formula & space group & case & theory & remark & result & measured \\
\hline
Ca₃Ce₃CdPb & R-3m & - & PBEsol & - & net magnetic moment 0.34 μB per atom & - \\
nickeline (NiAs) & - & at the lattice parameters of MnAs & PBEsol & - & density of states within about 0.2 eV of the Fermi level 0.556 states/eV per atom; mean Fermi velocity 5.710 10⁵ m/s; largest spin moment on one atom 0.000 μB & - \\
Ba₃SeTe₂ & P-6m2 & - & rev-vdW-DF2 & - & elastic constant C13 20.60 GPa; elastic constant C33 67.05 GPa; elastic constant C44 21.03 GPa & - \\
gamma-TiCu & - & - & BLYP & doubtful: it includes the strain energy of another functional's geometry & formation energy -0.14 eV per atom & formation enthalpy = -22.2 kJ/mol, or -0.115 eV/atom (powder, calorimetry) \\